| crystal | space group | system | theory | remark | result | experimental value |
|---|---|---|---|---|---|---|
| zirconium triselenide | P21/m | (001) biaxial strain, ε = -1.5% | rVV10 | - | volume 24 Å³ per atom | unstrained ZrSe3 (P21/m): volume 23.74 Å³/atom (diffraction) |
| TiMoS3Se | P3m1 | - | rVV10 | - | bulk modulus 51 GPa | - |
| Sc2O2S | P-3m1 | - | LAK | - | energy of formation -3.4 eV per atom | Sc2O2S (hexagonal, P63/mmc): formation enthalpy -1828 kJ/mol (298 K) |
| Pb3Sn2S3Se2 | R3m | at 0.5 GPa | LDA | - | volume 25 Å³ per atom | - |
| InGa7Se6S2 | P3m1 | [11-20] axis strained uniaxially by -1% | r²SCAN+D3(BJ)-ATM | - | volume 24 Å³ per atom | - |
| CaAl2C2 | P-3m1 | under 2 GPa | r2SCAN | without LO-TO splitting | top optical phonon 610 cm⁻¹ | - |
| Sr2LaNbO6 | R-3 | - | MACE-MPA-0+D3(BJ) (machine-learned potential) | - | shear modulus (Hill average) 46.71 GPa; Young's modulus (Hill average) 124.1 GPa; elastic constant C11 220.0 GPa; elastic constant C12 107.7 GPa; elastic constant C13 68.11 GPa; elastic constant C33 174.8 GPa | - |
| rhombohedral barium bismuth oxide | - | +2.25% biaxial strain parallel to (11-20), zero out-of-plane strain | PET-MAD-S 1.6 (machine-learned potential) | doubtful: the cells may differ in a second way, such as a distortion that only some of them made, so their differences needn't come from the stated change | lowest optical phonon at the zone centre (negative if imaginary) 51.71 cm⁻¹ | - |
| Hf3Sn | P63/mmc | - | r2SCAN | - | theoretical band gap 0.0 eV | - |
| Ti2In | Cmcm | (001) biaxial strain, ε = -1.5% | HSEsol | - | theoretical band gap 0.0 eV | - |
| Pd2B | Pnnm | -3.6% biaxial strain in the (100) plane | LDA | - | density of states within about 0.2 eV of the Fermi level 0.266 states/eV per atom | - |
| HfZr3Ta4N4 | I4mm | - | LDA | doubtful: it includes the strain energy of another functional's geometry | energy of formation -1.4 eV per atom | - |
| CdCN2 | R-3m | - | PET-OMat-S (machine-learned potential) | - | mean lattice thermal conductivity at 300 K 3.949 W/(m K); lattice thermal conductivity across the c axis at 300 K 3.493 W/(m K); lattice thermal conductivity along the c axis at 300 K 4.861 W/(m K); mean lattice thermal conductivity at 300 K with a single isotope of each element 3.967 W/(m K) | - |
| Zn2GeSiSb4 | I-42m | - | HSE06 | - | energy of formation 0.0 eV per atom | - |
| LiScNiSi | F-43m | (001) biaxial strain, ε = +1.2% | r2SCAN | - | theoretical smallest direct gap 1.143 eV | - |
| Sr6CuN | C2/m | - | r2SCAN | - | density of states within about 0.2 eV of the Fermi level 0.712 states/eV per atom | - |
| LuCoPO | P4/nmm | (001) biaxial strain, ε = -0.75% | LDA | - | density of states within about 0.2 eV of the Fermi level 0.387 states/eV per atom; spin polarisation near the Fermi level 9.43 %; largest spin moment on one atom 0.383 μB | - |
| InAl4P3As2 | Imm2 | - | PBEsol | - | theoretical smallest direct gap 1.496 eV | - |
| CdGeAsP | I212121 | - | PBEsol | - | energy of formation -0.1 eV per atom | - |
| CaAl2Si2O8 | P-3 | - | HSE06 | - | density 2.758 g/cm³; mean distance to the nearest neighbour 1.693 Å; lattice constant a 5.113 Å; lattice constant c 7.398 Å; mean distance from the Ca site to its 6 nearest neighbours 2.441 Å | CaAl2Si2O8 (anorthite, P-1): density 2.76 g/cm³ (298 K, X-ray) |
| TaRh2 | Cmcm | - | r²SCAN+SOC | - | volume 15 Å³ per atom | - |
| Hf3Ni2Ga | P4/mmm | - | HSE06 | - | density of states within about 0.2 eV of the Fermi level 0.586 states/eV per atom | - |
| Ti4WMo3C4 | R3m | - | BEEF-vdW | - | density of states within about 0.4 eV of the Fermi level 0.752 states/eV per atom | - |
| Cu2HgBrCl2I | P1 | -0.8% biaxial strain in the (001) plane | r2SCAN | - | lowest optical phonon at the zone centre (negative if imaginary) 27.19 cm⁻¹ | - |
| Y2PtGe | Amm2 | - | r2SCAN | - | lowest optical phonon at the zone centre (negative if imaginary) 84.71 cm⁻¹ | - |
| AgInCl4 | I-4 | under 1.5 GPa | LDA | - | lowest optical phonon at the zone centre (negative if imaginary) 38.91 cm⁻¹ | - |
| Y2SeS2 | C2/c | - | PBEsol | - | static permittivity 16 | - |
| BaSrPdAg | Amm2 | (001) biaxial strain, ε = -1% | PBEsol | - | density of states within about 0.2 eV of the Fermi level 0.513 states/eV per atom; mean Fermi velocity 5.014 10⁵ m/s; energy relative to the unstrained cell 1.063 meV/atom; mean in-plane stress, positive in tension -0.565 GPa | - |
| MgHgZnCdTe4 | Cm | - | PBEsol | doubtful | mean electronic relative permittivity 9.123; long-wavelength refractive index (mean over directions) 3.020 | - |
| RbKTl2Au4Te4 | C2/m | - | r2SCAN | - | mean distance from K to its 12 nearest neighbours 3.735 Å; mean distance from Rb to its 12 nearest neighbours 3.745 Å | - |
| MgZn4O5 | C2/m | - | MACE-MPA-0 (machine-learned potential) | without LO-TO splitting | top optical phonon 497 cm⁻¹ | - |
| PtCdAg2 | P-6m2 | - | r2SCAN | - | density of states within about 0.2 eV of the Fermi level 0.351 states/eV per atom; mean Fermi velocity 9.289 10⁵ m/s; Drude plasma energy (mean over directions) 6.902 eV; Drude plasma energy (in the basal plane) 7.500 eV; Drude plasma energy (along c) 5.517 eV; resistivity times mean free path, ρλ (mean over directions) 10.11 10⁻¹⁶ Ω m² | - |